antimony trisulfide (Pnma); r2SCAN+rVV10; enthalpy of formation -0.31 eV per atom [measured: Sb2S3 (amorphous, orange): formation enthalpy -147.3 kJ/mol (298 K)]
LiCa2Ag2 (Immm); DFT-PBEsol; enthalpy of formation -0.26 eV per atom
NaLiSbBr4 (I-4m2); r2SCAN+rVV10; enthalpy of formation -1.12 eV per atom
Tl2Sn2Se3 (R-3m); DFT-PBE; enthalpy of formation -0.41 eV per atom
LiCaF3 (Pm-3m); DFT-r2SCAN; enthalpy of formation -3.66 eV per atom
Ca2Al7Si (P4mm); DFT-r2SCAN; enthalpy of formation -0.22 eV per atom
silver telluride (P2_1/c); DFT-HSE06; enthalpy of formation -0.15 eV per atom [measured: formation enthalpy -37.3 kJ/mol]
PrN2 (I4/mmm); DFT-r2SCAN; enthalpy of formation -0.82 eV per atom